Computed values

crystal	symmetry	case	functional	remark	result	expt.
orthorhombic HfWO<sub>4</sub>	Pmn2<sub>1</sub>, orthorhombic	+2.4% biaxial strain in the (001) plane	PBE	-	DOS near E<sub>F</sub> (about ±0.4 eV) 0.417 states/eV per atom; elastic strain energy 10.81 meV/atom; average in-plane stress (tensile positive) 5.817 GPa	-
orthorhombic TiNb	Pmmn, orthorhombic	-	PBEsol	-	DOS near E<sub>F</sub> (about ±0.2 eV) 1.130 states/eV per atom	-
cubic Co<sub>5</sub>Zn<sub>8</sub>	I-43m, cubic	-	PBE	-	average volume per atom 12.8 Å^3/atom	-
tetragonal AgReO<sub>4</sub>	I4<sub>1</sub>/a, tetragonal	-	LAK	doubtful: it includes the strain energy of another functional's geometry	enthalpy of formation -1.54 eV atom⁻¹	formation enthalpy -736.4 kJ/mol
cubic Se	Pm-3m, cubic	-	PBE	-	average volume per atom 22.7 Å^3/atom	Se (P21/c): volume 29.25 Å³/atom (150 K, diffraction)
cubic FeNiO<sub>2</sub>	Fd-3m, cubic	-	LDA	not the ground state; doubtful: it includes the strain energy of another functional's geometry	enthalpy of formation -0.89 eV atom⁻¹	-
PbMnI4	R-3m	-	r²SCAN+rVV10	-	largest local magnetic moment (spin contribution) 4.581 μB	-
orthorhombic Hf<sub>2</sub>Mo<sub>2</sub>CN	Cmmm, orthorhombic	-	PBEsol	-	maximum distance from Mo to its first-shell neighbors 2.094 Å	-
trigonal Zn<sub>2</sub>SSe	P3m1, trigonal	-	LDA	-	softest optical mode frequency at q = 0 (negative if unstable) 60.67 cm-1	-
tetragonal In<sub>2</sub>NP	P-4m2, tetragonal	-	PBEsol	-	single-crystal elastic constant C44 43.86 GPa; polycrystalline Poisson's ratio ν (Hill average) 0.327; hardness (Vickers, empirical estimate) 5.381 GPa; longitudinal wave velocity of the polycrystalline aggregate 4.936 km/s; v<sub>t</sub> (polycrystal) 2.502 km/s; Debye temperature from elastic constants 307.4 K	-
Ta4CBr	P4mm	-	LDA	doubtful: it includes the strain energy of another functional's geometry	enthalpy of formation -0.09 eV atom⁻¹	-
tetragonal Nb<sub>4</sub>Ag	I4/mmm, tetragonal	-	SevenNet-l3i5 (machine-learned potential)	doubtful: it relaxed to a cell whose proportions differ from the given one's by over 8%	bulk modulus B 169 GPa	-
Ba2CoMoO6	Fm-3m	+2% biaxial strain in the (001) plane, other dimensions held	r2SCAN	-	net magnetic moment μ 0.30 Bohr magnetons per atom	-
trigonal PbSi<sub>5</sub>C<sub>6</sub>	P31m, trigonal	-	GW (G0W0 from PBE)	-	calculated band gap E<sub>g</sub> 2.73 eV	-
MoReS2Se2	P-6m2	-	r²SCAN+D3(BJ)	-	enthalpy of formation -0.57 eV atom⁻¹	-
monoclinic ZrSiC<sub>2</sub>	Cm, monoclinic	at 6 GPa	r2SCAN	-	effective mass of electrons 1.79 m0	-
monoclinic SnSi<sub>3</sub>C<sub>2</sub>Ge<sub>2</sub>	Pm, monoclinic	-	PBEsol	-	average volume per atom 16.5 Å^3/atom	-
4H-GeC	-	-2% biaxial strain in the (0001) plane	LDA+SOC	-	effective mass of electrons 0.36 m0	-
rhombohedral PbSnCl<sub>6</sub>	R3, rhombohedral	-	PBE+D3	-	enthalpy of formation -1.10 eV atom⁻¹	-
Bi2S3	-	sheet, +6% uniaxial strain along a shortest lattice vector, other dimensions held	HSE06@PBE	-	ionization potential 6.85 eV	-
MnCuZnAl	P4mm	at 8 GPa	PBE	-	unit cell dimension a 2.720 Å; c lattice constant 6.744 Å; density ρ 7.019 g/cc; average nearest-neighbor distance 2.548 Å	-
YSn3	Fm-3m	-	PET-OMat-S (machine-learned potential)	-	softest optical mode frequency at q = 0 (negative if unstable) 64.46 cm-1	-
tetragonal KAg<sub>2</sub>TaS<sub>4</sub>	I-42m, tetragonal	-	PBE	-	single-crystal elastic constant C33 27.96 GPa; single-crystal elastic constant C44 10.17 GPa; polycrystalline Poisson's ratio ν (Hill average) 0.401; longitudinal wave velocity of the polycrystalline aggregate 3.053 km/s; v<sub>t</sub> (polycrystal) 1.242 km/s; Debye temperature from elastic constants 141.0 K	-
tetragonal Cs<sub>2</sub>NiO<sub>2</sub>	I4/mmm, tetragonal	on the lattice of Rb2NiO2	PBEsol	-	isotropic shear modulus μ (Hill approximation) 11.66 GPa; Hill Young's modulus E<sub>H</sub> 32.50 GPa; single-crystal elastic constant C11 58.04 GPa; single-crystal elastic constant C12 50.36 GPa; single-crystal elastic constant C13 38.45 GPa; single-crystal elastic constant C33 92.19 GPa	-
orthorhombic Fe<sub>3</sub>Co<sub>4</sub>Pt<sub>5</sub>	Pmmm, orthorhombic	-	MACE-MPA-0 (machine-learned potential)	-	softest optical mode frequency at q = 0 (negative if unstable) 71.19 cm-1	-
antiperovskite Ca<sub>3</sub>PbO	Pm-3m, cubic	+2% uniaxial strain along [110]	AM05	-	elastic strain energy 3.049 meV/atom; longitudinal stress in uniaxial tension (+) or compression (−) 2.153 GPa	-
tetragonal TaIrCo<sub>2</sub>	P4/mmm, tetragonal	-	LDA	-	average volume per atom 12.4 Å^3/atom	-
tetragonal Zr<sub>2</sub>Ga<sub>3</sub>Al<sub>3</sub>	I-4m2, tetragonal	-0.8% biaxial strain in the (001) plane	r2SCAN	-	calculated band gap E<sub>g</sub> 0.00 eV	-
orthorhombic MgLi<sub>2</sub>P	Pnma, orthorhombic	-	r2SCAN	-	enthalpy of formation -0.55 eV atom⁻¹	-
hexagonal TaWMo<sub>2</sub>Se<sub>8</sub>	P-6m2, hexagonal	-0.5% biaxial strain in the (11-20) plane	LDA	-	DOS near E<sub>F</sub> (about ±0.4 eV) 0.202 states/eV per atom	-
hexagonal La<sub>2</sub>O<sub>3</sub>	P6/mmm, hexagonal	started as P-62m	HSE06@PBE	-	calculated band gap E<sub>g</sub> 2.90 eV	La2O3 (P-3m1): band gap 6.0 eV (indirect, approximate)
double perovskite LiLa<sub>2</sub>TaO<sub>6</sub>	-	+2% biaxial strain in the (001) plane	PBEsol	-	maximum distance from O to its first-shell neighbors 2.457 Å; out-of-plane strain normal to (001) -1.786 %	-